Mg2TlIn (F-43m) | PET-OMat-S (machine-learned potential) | volume: 25.7 Å³ per atom
WTiO₄ (Cmmm, orthorhombic), at 2 gigapascals | r2SCAN | volume: 10.7 Å³ per atom
WSeTe (P6₃mc, hexagonal) | SevenNet-0+D3(BJ) (machine-learned potential) | volume: 22.5 Å³ per atom
spinel manganese ferrite (Fd3̄m, cubic) | SCAN | net magnetic moment: 0.71 μB per atom [lab value: saturation moment per atom = 0.657 μB (spinel, approximate)]
FePt2Ni (P4/mmm) | revPBE | net magnetic moment: 1.18 μB per atom
Co3NiC2 (Pm), -2.4% biaxial strain in the (001) plane | PBEsol | volume: 8.7 Å³ per atom
Sr₂ScNbO₆ (P4/mmm, tetragonal) | PBEsol (remark: doubtful) | hole mass (harmonic mean over directions): 1.428 m_e
Pb3Nb2SnO9 (Cm) | r2SCAN | volume: 15.2 Å³ per atom
WMoO6 (P4mm), -1% biaxial strain in the (001) plane | r2SCAN | volume: 14.0 Å³ per atom
Tl₂CdGeTe₄ (I4̄2m, tetragonal) | PET-MAD-S 1.6 (machine-learned potential) | volume: 32.8 Å³ per atom [lab value: volume = 31.08 Å³/atom (175 K, diffraction)]
CaHfAs₂ (R3̄m, rhombohedral), +0.5% (0001) biaxial strain | PBEsol | volume: 22.1 Å³ per atom
CoPt₂NiSi₄ (Pm, monoclinic), -1% (010) biaxial strain | MACE-MPA-0 (machine-learned potential) | volume: 13.5 Å³ per atom
HgZnTe2 (P3m1), on the lattice of CdZnTe2 | PET-OMAD-S (machine-learned potential) (remark: without LO-TO splitting) | highest zone-center phonon frequency: 174 cm⁻¹
Na₂AlBC₂ (P6̄m2, hexagonal), at 2 gigapascals | PBEsol (remark: without LO-TO splitting) | highest zone-center phonon frequency: 973 cm⁻¹
anatase (titanium dioxide), under biaxial strain of -3% in the (110) plane, other dimensions fixed | Buckingham (force field) | lowest optical phonon at the zone centre (negative if imaginary): 214.5 cm⁻¹
ordered LiTa₀.₅Nb₀.₅O₃ (R3, rhombohedral), at 3 gigapascals | PBEsol | hole mass (harmonic mean over directions): 2.198 m_e
MoReSe4 (R3m), on the lattice of MoReS4 | rev-vdW-DF2 | density of states within about 0.2 eV of the Fermi level: 0.452 states/eV per atom
gallium nitride, using the NbN cell parameters | PBE | calculated smallest direct gap: 0.550 eV [lab value: unstrained GaN (P63mc): band gap = 3.34 eV]
SrHfPt2Ga2 (Imm2), at 0.5 GPa | PBE | density of states within about 0.2 eV of the Fermi level: 0.585 states/eV per atom
Pb₃SnTi₂O₉ (P3̄m1, trigonal) | PBE | mean electron effective mass: 0.89 electron masses
W₂MoO₉ (P3̄m1, trigonal), +1.5% (0001) biaxial strain | TPSS | calculated smallest direct gap: 0.567 eV
ZrGeSi (Fdd2, orthorhombic), at 1.5 gigapascals | r2SCAN | density of states within about 0.2 eV of the Fermi level: 0.302 states/eV per atom
LaNiSi (I4₁md, tetragonal), -4.5% (001) biaxial strain | WC | density of states within about 0.2 eV of the Fermi level: 0.820 states/eV per atom | energy relative to the unstrained cell: 39.79 meV/atom | mean in-plane stress, positive in tension: -6.625 GPa
Pt2CuIn (P4/mmm), -2% uniaxial strain along [100] | PW91 (remark: doubtful) | mean Fermi velocity: 5.794 10⁵ m/s
FeNi3B2 (Fmm2), +3% uniaxial strain along [010], other dimensions held | PBEsol (remark: not the ground state) | density of states within about 0.2 eV of the Fermi level: 0.813 states/eV per atom | spin polarisation near the Fermi level: -30.35 % | largest spin moment on one atom: 1.902 μB | energy relative to the unstrained cell: 9.435 meV/atom | uniaxial stress, positive in tension: 11.34 GPa
Zr3CN2 (C2/m) | PBEsol | density of states within about 0.4 eV of the Fermi level: 0.271 states/eV per atom | energy relative to the C2/m order with 50% unlike pairs: -2.844 meV/atom
Au₃Ag₃Sn₂ (P6̄m2, hexagonal), using the Au₃Cu₃Sn₂ cell parameters | AM05 | density of states within about 0.2 eV of the Fermi level: 0.241 states/eV per atom
Mg2Y (P63/mmc) | PBEsol | lattice constant a: 3.314 Å | lattice constant c: 16.28 Å | density: 2.950 g/cm³ | mean distance to the nearest neighbour: 3.237 Å
Cr2GaAs (P21), +4.5% shear strain between [100] and [010] | PBEsol | net magnetic moment: 0.27 μB per atom
ordered Ge₀.₅Si₀.₅AsCl (C2, monoclinic) | PBE+D3 (remark: without LO-TO splitting) | highest zone-center phonon frequency: 491 cm⁻¹
ordered In₀.₅Al₀.₅ (Cmmm, orthorhombic) | LDA | formation energy: 0.20 eV per atom
InGa₂P₂As (P3m1, trigonal) | GFN1-xTB (tight binding) | bulk modulus: 66 GPa